DFT-PBEsol run on tetragonal CdHg4Se5 (I-4, No. 82) finished: atomic volume = 29 Å^3/atom
TM run on tetragonal Ga4AlN5 (I-4m2, No. 119), at 2 GPa finished: calculated E_gap = 2.2 eV; vs experiment: Al0.2Ga0.8N (alloy, P63mc): band gap = 3.81 eV (film, photoluminescence peak)